{"compound": "orthorhombic AlGaIn2N4", "space_group": "Fmm2, no. 42", "method": "DFT (r2SCAN)", "volume [Å³/atom]": 13}
{"compound": "SnHfS4", "space_group": "P-3m1", "method": "PBE+D3(BJ)", "effective mass of electrons [m_0]": 0.45}
{"compound": "EuAl2", "space_group": "Fd-3m", "method": "DFT (PBEsol)", "remark": "doubtful", "mean density of states in a window of roughly ±0.2 eV centred on E_F [states/eV per atom]": 1.244, "degree of spin polarisation around E_F [%]": 64.91}
{"compound": "rhombohedral ordered Sn0.5Ge0.5", "space_group": "R-3m, no. 166", "method": "PET-MAD-S 1.6 (machine-learned potential)", "volume [Å³/atom]": 29}
{"compound": "GaSbSeTe2", "system": "two-dimensional structure", "method": "DFT (PBEsol)", "remark": "doubtful", "ionization energy [eV]": 5.1}
{"compound": "cubic ordered Hf0.25Zr0.75C", "space_group": "Pm-3m, no. 221", "method": "DFT-LDA", "remark": "doubtful: it includes the strain energy of another functional's geometry", "formation enthalpy [eV atom⁻¹]": -1.0}
{"compound": "triclinic Li2O7W2", "space_group": "P-1, no. 2", "system": "biaxial ε_∥ = +2%, (001) plane", "method": "optB88-vdW", "E_strained − E_unstrained [meV/atom]": 3.542, "mean in-plane stress (negative in compression) [GPa]": 2.364}
{"compound": "orthorhombic F4FeMn", "space_group": "Cmmm, no. 65", "method": "DFT (PBEsol)", "formation enthalpy [eV atom⁻¹]": -2.1}
{"compound": "Au3Cu", "space_group": "Pm-3m", "system": "+2% uniaxial strain along [001]", "method": "DFT (r2SCAN)", "volume [Å³/atom]": 16, "measured": "unstrained Au3Cu (Pm-3m): volume 17.07 Å³/atom (diffraction)"}
{"compound": "cubic Al2CuRh", "space_group": "Fm-3m, no. 225", "method": "AM05", "volume [Å³/atom]": 13}
{"compound": "IrCo2NiGe4", "space_group": "P4/mmm", "method": "DFT (PBEsol)", "calculated bandgap energy [eV]": 0.0}
{"compound": "C2Sr-II", "space_group": "C2/c, no. 15", "system": "ε_[001] = -1%, uniaxial", "method": "rSCAN", "remark": "doubtful", "hole conductivity effective mass (directional harmonic mean) [m_0]": 3.041}